Simulation summary

1. EuZnSi (space group No. 194): the Hubbard-I limit (on PBEsol, with multiplets scaled to measurement) f-ion valence in the Hubbard-I approximation 2
2. TmAg₄Zn (space group No. 36): the Hubbard-I limit (on PBEsol, with multiplets scaled to measurement) f-ion valence in the Hubbard-I approximation 3, energy cost of promoting an electron from the occupied bands into the f states within Hubbard-I 1.3 eV
3. Sm₅CuBi₃ (space group No. 193): the Hubbard-I limit (on PBEsol, with multiplets scaled to measurement) f-ion valence in the Hubbard-I approximation 3, energy cost of promoting an electron from the occupied bands into the f states within Hubbard-I 0.6 eV
4. Li₃SmTl₄ (space group No. 63): the Hubbard-I limit (on PBEsol, with multiplets scaled to measurement) f-ion valence in the Hubbard-I approximation 3, energy cost of promoting an electron from the occupied bands into the f states within Hubbard-I 0.5 eV